First-principles data

| Formula | Symmetry | Method | Atomic volume [Å^3/atom] | observed |
|---|---|---|---|---|
| InAl2P3 | Cc | DFT-r2SCAN | 22.1 | - |
| BiTeSe3 | #11 | r2SCAN+rVV10 | 31.1 | - |
| hexagonal perovskite Ba5Ta4O15 | - | r2SCAN+rVV10 | 14.2 | volume 14.29 Å³/atom (298 K, diffraction) |
| BaHfS3 | Pnma | r2SCAN+rVV10 | 24.4 | - |